{"formula": "Cs2SrPdF6", "sg": "Fm-3m", "xc": "a learned potential, quasi-harmonic to first order, on a structure that the potential relaxed and DFT didn't", "mean linear thermal expansion at 300 K by a learned potential [10⁻⁶/K]": 12.4, "mean linear thermal expansion from 300 to 1000 K by a learned potential [10⁻⁶/K]": 13.5, "mean Grüneisen parameter at 300 K by a learned potential": 1.08, "thermal pressure coefficient at 300 K by a learned potential [MPa/K]": 2.20, "thermal expansion along a at 300 K by a learned potential [10⁻⁶/K]": 12.4, "thermal expansion along b at 300 K by a learned potential [10⁻⁶/K]": 12.4}
{"formula": "hexagonal WSi2", "sg": "P6222", "xc": "a learned potential, quasi-harmonic to first order, on a structure that the potential relaxed and DFT didn't", "mean linear thermal expansion at 300 K by a learned potential [10⁻⁶/K]": 7.3, "mean linear thermal expansion from 300 to 1000 K by a learned potential [10⁻⁶/K]": 8.1, "mean Grüneisen parameter at 300 K by a learned potential": 1.88, "thermal pressure coefficient at 300 K by a learned potential [MPa/K]": 4.97, "thermal expansion along a at 300 K by a learned potential [10⁻⁶/K]": 8.5, "thermal expansion along b at 300 K by a learned potential [10⁻⁶/K]": 8.5, "measured": "WSi2 (I4/mmm): linear thermal expansion coefficient = 8.21 10⁻⁶/K (273 to 1273 K); WSi2 (tetragonal, I4/mmm): linear thermal expansion coefficient = 7.5 10⁻⁶/K (single crystal, in the basal plane, 293 to 1073 K)"}
{"formula": "NiS", "sg": "Pm-3m", "xc": "a learned potential, quasi-harmonic to first order, on a structure that the potential relaxed and DFT didn't", "mean linear thermal expansion at 300 K by a learned potential [10⁻⁶/K]": 9.8, "mean linear thermal expansion from 300 to 1000 K by a learned potential [10⁻⁶/K]": 10.9, "mean Grüneisen parameter at 300 K by a learned potential": 1.19, "thermal pressure coefficient at 300 K by a learned potential [MPa/K]": 3.00, "thermal expansion along a at 300 K by a learned potential [10⁻⁶/K]": 9.8, "thermal expansion along b at 300 K by a learned potential [10⁻⁶/K]": 9.8, "measured": "NiS (R3m): linear thermal expansion coefficient = 14.5 10⁻⁶/K (295 K)"}
{"formula": "Y2Cu3GaO6", "sg": "C2/m", "xc": "a learned potential, quasi-harmonic to first order, on a structure that the potential relaxed and DFT didn't", "mean linear thermal expansion at 300 K by a learned potential [10⁻⁶/K]": 3.3, "mean linear thermal expansion from 300 to 1000 K by a learned potential [10⁻⁶/K]": 4.6, "mean Grüneisen parameter at 300 K by a learned potential": 0.54, "thermal pressure coefficient at 300 K by a learned potential [MPa/K]": 1.30}
{"formula": "MgNi2Sb", "sg": "Fm-3m", "xc": "a learned potential, quasi-harmonic to first order, on a structure that the potential relaxed and DFT didn't", "mean linear thermal expansion at 300 K by a learned potential [10⁻⁶/K]": 21.1, "mean Grüneisen parameter at 300 K by a learned potential": 2.84, "thermal pressure coefficient at 300 K by a learned potential [MPa/K]": 7.76, "thermal expansion along a at 300 K by a learned potential [10⁻⁶/K]": 21.1, "thermal expansion along b at 300 K by a learned potential [10⁻⁶/K]": 21.1, "thermal expansion along c at 300 K by a learned potential [10⁻⁶/K]": 21.1}
{"formula": "LaPd3", "sg": "Pm-3m", "xc": "a learned potential, quasi-harmonic to first order, on a structure that the potential relaxed and DFT didn't", "mean linear thermal expansion at 300 K by a learned potential [10⁻⁶/K]": 13.1, "mean linear thermal expansion from 300 to 1000 K by a learned potential [10⁻⁶/K]": 13.4, "mean Grüneisen parameter at 300 K by a learned potential": 2.19, "thermal pressure coefficient at 300 K by a learned potential [MPa/K]": 4.88, "thermal expansion along a at 300 K by a learned potential [10⁻⁶/K]": 13.1, "thermal expansion along b at 300 K by a learned potential [10⁻⁶/K]": 13.1}
{"formula": "PON", "sg": "I41/a", "xc": "a learned potential, quasi-harmonic to first order, on a structure that the potential relaxed and DFT didn't", "mean linear thermal expansion at 300 K by a learned potential [10⁻⁶/K]": 8.2, "mean Grüneisen parameter at 300 K by a learned potential": 0.24, "thermal pressure coefficient at 300 K by a learned potential [MPa/K]": 0.35, "thermal expansion along a at 300 K by a learned potential [10⁻⁶/K]": 2.0, "thermal expansion along b at 300 K by a learned potential [10⁻⁶/K]": 2.0, "thermal expansion along c at 300 K by a learned potential [10⁻⁶/K]": 20.8}
{"formula": "Sc3Al", "sg": "P63/mmc", "xc": "a learned potential, quasi-harmonic to first order, on a structure that the potential relaxed and DFT didn't", "mean linear thermal expansion at 300 K by a learned potential [10⁻⁶/K]": 11.6, "mean linear thermal expansion from 300 to 1000 K by a learned potential [10⁻⁶/K]": 12.2, "mean Grüneisen parameter at 300 K by a learned potential": 1.31, "thermal pressure coefficient at 300 K by a learned potential [MPa/K]": 2.34, "thermal expansion along a at 300 K by a learned potential [10⁻⁶/K]": 11.8, "thermal expansion along b at 300 K by a learned potential [10⁻⁶/K]": 11.8}
{"formula": "Y8BP6", "sg": "Fm-3m", "xc": "a learned potential, quasi-harmonic to first order, on a structure that the potential relaxed and DFT didn't", "mean linear thermal expansion at 300 K by a learned potential [10⁻⁶/K]": 8.4, "mean linear thermal expansion from 300 to 1000 K by a learned potential [10⁻⁶/K]": 9.0, "mean Grüneisen parameter at 300 K by a learned potential": 1.27, "thermal pressure coefficient at 300 K by a learned potential [MPa/K]": 2.01, "thermal expansion along a at 300 K by a learned potential [10⁻⁶/K]": 8.4, "thermal expansion along b at 300 K by a learned potential [10⁻⁶/K]": 8.4}
{"formula": "ScAl3Se6", "sg": "P-31c", "xc": "a learned potential, quasi-harmonic to first order, on a structure that the potential relaxed and DFT didn't", "mean linear thermal expansion at 300 K by a learned potential [10⁻⁶/K]": 11.8, "mean linear thermal expansion from 300 to 1000 K by a learned potential [10⁻⁶/K]": 12.3, "mean Grüneisen parameter at 300 K by a learned potential": 0.41, "thermal pressure coefficient at 300 K by a learned potential [MPa/K]": 0.48, "thermal expansion along a at 300 K by a learned potential [10⁻⁶/K]": 15.3, "thermal expansion along b at 300 K by a learned potential [10⁻⁶/K]": 15.3}
{"formula": "NaBiNiO4", "sg": "Pmc21", "xc": "a learned potential, quasi-harmonic to first order, on a structure that the potential relaxed and DFT didn't", "mean linear thermal expansion at 300 K by a learned potential [10⁻⁶/K]": 11.7, "mean linear thermal expansion from 300 to 1000 K by a learned potential [10⁻⁶/K]": 13.3, "mean Grüneisen parameter at 300 K by a learned potential": 1.41, "thermal pressure coefficient at 300 K by a learned potential [MPa/K]": 4.03, "thermal expansion along a at 300 K by a learned potential [10⁻⁶/K]": 10.1, "thermal expansion along b at 300 K by a learned potential [10⁻⁶/K]": 9.8}
{"formula": "Li2O2", "sg": "C2/m", "xc": "a learned potential, quasi-harmonic to first order, on a structure that the potential relaxed and DFT didn't", "mean linear thermal expansion at 300 K by a learned potential [10⁻⁶/K]": 18.8, "mean Grüneisen parameter at 300 K by a learned potential": 1.11, "thermal pressure coefficient at 300 K by a learned potential [MPa/K]": 3.76}
{"formula": "MgNi2Sn", "sg": "Fm-3m", "xc": "a learned potential, quasi-harmonic to first order, on a structure that the potential relaxed and DFT didn't", "mean linear thermal expansion at 300 K by a learned potential [10⁻⁶/K]": 16.2, "mean linear thermal expansion from 300 to 1000 K by a learned potential [10⁻⁶/K]": 16.9, "mean Grüneisen parameter at 300 K by a learned potential": 2.17, "thermal pressure coefficient at 300 K by a learned potential [MPa/K]": 5.91, "thermal expansion along a at 300 K by a learned potential [10⁻⁶/K]": 16.2, "thermal expansion along b at 300 K by a learned potential [10⁻⁶/K]": 16.2}
{"formula": "Sc9W11Ge4Si12", "sg": "Pm", "xc": "a learned potential, quasi-harmonic to first order, on a structure that the potential relaxed and DFT didn't", "mean linear thermal expansion at 300 K by a learned potential [10⁻⁶/K]": 6.8, "mean linear thermal expansion from 300 to 1000 K by a learned potential [10⁻⁶/K]": 7.4, "mean Grüneisen parameter at 300 K by a learned potential": 1.56, "thermal pressure coefficient at 300 K by a learned potential [MPa/K]": 3.60}
{"formula": "CuNi4O5", "sg": "P-1", "xc": "a learned potential, quasi-harmonic to first order, on a structure that the potential relaxed and DFT didn't", "mean linear thermal expansion at 300 K by a learned potential [10⁻⁶/K]": 9.5, "mean linear thermal expansion from 300 to 1000 K by a learned potential [10⁻⁶/K]": 11.1, "mean Grüneisen parameter at 300 K by a learned potential": 1.56, "thermal pressure coefficient at 300 K by a learned potential [MPa/K]": 5.74}
{"formula": "LiNd4Ga6Al6", "sg": "Im-3m", "xc": "a learned potential, quasi-harmonic to first order, on a structure that the potential relaxed and DFT didn't", "mean linear thermal expansion at 300 K by a learned potential [10⁻⁶/K]": 15.4, "mean linear thermal expansion from 300 to 1000 K by a learned potential [10⁻⁶/K]": 16.2, "mean Grüneisen parameter at 300 K by a learned potential": 1.59, "thermal pressure coefficient at 300 K by a learned potential [MPa/K]": 3.10, "thermal expansion along a at 300 K by a learned potential [10⁻⁶/K]": 15.4, "thermal expansion along b at 300 K by a learned potential [10⁻⁶/K]": 15.4}
{"formula": "Sc2TiB4N", "sg": "R-3m", "xc": "a learned potential, quasi-harmonic to first order, on a structure that the potential relaxed and DFT didn't", "mean linear thermal expansion at 300 K by a learned potential [10⁻⁶/K]": 5.8, "mean linear thermal expansion from 300 to 1000 K by a learned potential [10⁻⁶/K]": 7.8, "mean Grüneisen parameter at 300 K by a learned potential": 1.36, "thermal pressure coefficient at 300 K by a learned potential [MPa/K]": 3.72, "thermal expansion along a at 300 K by a learned potential [10⁻⁶/K]": 4.9, "thermal expansion along b at 300 K by a learned potential [10⁻⁶/K]": 4.9}
{"formula": "CsAgSe", "sg": "Cmcm", "xc": "a learned potential, quasi-harmonic to first order, on a structure that the potential relaxed and DFT didn't", "mean linear thermal expansion at 300 K by a learned potential [10⁻⁶/K]": 25.8, "mean Grüneisen parameter at 300 K by a learned potential": 1.11, "thermal pressure coefficient at 300 K by a learned potential [MPa/K]": 1.29, "thermal expansion along a at 300 K by a learned potential [10⁻⁶/K]": 36.0, "thermal expansion along b at 300 K by a learned potential [10⁻⁶/K]": 6.0, "thermal expansion along c at 300 K by a learned potential [10⁻⁶/K]": 35.6}
{"formula": "Cu4Cd2Zn", "sg": "R-3", "xc": "a learned potential, quasi-harmonic to first order, on a structure that the potential relaxed and DFT didn't", "mean linear thermal expansion at 300 K by a learned potential [10⁻⁶/K]": 19.5, "mean Grüneisen parameter at 300 K by a learned potential": 2.20, "thermal pressure coefficient at 300 K by a learned potential [MPa/K]": 6.03, "thermal expansion along a at 300 K by a learned potential [10⁻⁶/K]": 19.5, "thermal expansion along b at 300 K by a learned potential [10⁻⁶/K]": 19.5, "thermal expansion along c at 300 K by a learned potential [10⁻⁶/K]": 19.4}
{"formula": "Ta3Ir2Si3", "sg": "Cmcm", "xc": "a learned potential, quasi-harmonic to first order, on a structure that the potential relaxed and DFT didn't", "mean linear thermal expansion at 300 K by a learned potential [10⁻⁶/K]": 6.7, "mean linear thermal expansion from 300 to 1000 K by a learned potential [10⁻⁶/K]": 7.2, "mean Grüneisen parameter at 300 K by a learned potential": 2.01, "thermal pressure coefficient at 300 K by a learned potential [MPa/K]": 4.93, "thermal expansion along a at 300 K by a learned potential [10⁻⁶/K]": 9.7, "thermal expansion along b at 300 K by a learned potential [10⁻⁶/K]": 3.0}
{"formula": "Ca4PtGa12", "sg": "Im-3m", "xc": "a learned potential, quasi-harmonic to first order, on a structure that the potential relaxed and DFT didn't", "mean linear thermal expansion at 300 K by a learned potential [10⁻⁶/K]": 20.6, "mean Grüneisen parameter at 300 K by a learned potential": 1.84, "thermal pressure coefficient at 300 K by a learned potential [MPa/K]": 3.78, "thermal expansion along a at 300 K by a learned potential [10⁻⁶/K]": 20.6, "thermal expansion along b at 300 K by a learned potential [10⁻⁶/K]": 20.6, "thermal expansion along c at 300 K by a learned potential [10⁻⁶/K]": 20.6}
{"formula": "Ir2Si3Te3", "sg": "R-3", "xc": "a learned potential, quasi-harmonic to first order, on a structure that the potential relaxed and DFT didn't", "mean linear thermal expansion at 300 K by a learned potential [10⁻⁶/K]": 6.4, "mean linear thermal expansion from 300 to 1000 K by a learned potential [10⁻⁶/K]": 6.9, "mean Grüneisen parameter at 300 K by a learned potential": 1.35, "thermal pressure coefficient at 300 K by a learned potential [MPa/K]": 2.37, "thermal expansion along a at 300 K by a learned potential [10⁻⁶/K]": 6.3, "thermal expansion along b at 300 K by a learned potential [10⁻⁶/K]": 6.3}
{"formula": "Pb4Re6O19", "sg": "I23", "xc": "a learned potential, quasi-harmonic to first order, on a structure that the potential relaxed and DFT didn't", "mean linear thermal expansion at 300 K by a learned potential [10⁻⁶/K]": 7.1, "mean linear thermal expansion from 300 to 1000 K by a learned potential [10⁻⁶/K]": 8.1, "mean Grüneisen parameter at 300 K by a learned potential": 1.14, "thermal pressure coefficient at 300 K by a learned potential [MPa/K]": 2.74, "thermal expansion along a at 300 K by a learned potential [10⁻⁶/K]": 7.1, "thermal expansion along b at 300 K by a learned potential [10⁻⁶/K]": 7.1}
{"formula": "BN", "sg": "Amm2", "xc": "a learned potential, quasi-harmonic to first order, on a structure that the potential relaxed and DFT didn't", "mean linear thermal expansion at 300 K by a learned potential [10⁻⁶/K]": 0.5, "mean linear thermal expansion from 300 to 1000 K by a learned potential [10⁻⁶/K]": 2.3, "mean Grüneisen parameter at 300 K by a learned potential": 0.20, "thermal pressure coefficient at 300 K by a learned potential [MPa/K]": 0.38, "thermal expansion along a at 300 K by a learned potential [10⁻⁶/K]": -0.6, "thermal expansion along b at 300 K by a learned potential [10⁻⁶/K]": -0.2, "measured": "BN (hexagonal): linear thermal expansion coefficient = 1.2 10⁻⁶/K (in the basal plane, 298 K, pyrolytic (CVD), turbostratic); BN (phase not stated): linear thermal expansion coefficient = 2.7 10⁻⁶/K (ceramic, 273 to 1273 K, perpendicular to hot-pressing direction)"}